When KCl (Fm-3m) is measured, the ionisation energy is 8.6 eV (slow-electron absorption). With PBEsol, we obtain for the (110) face of muriate of potash (t_film = 13.3 Å) an ionization potential of 5.8 eV.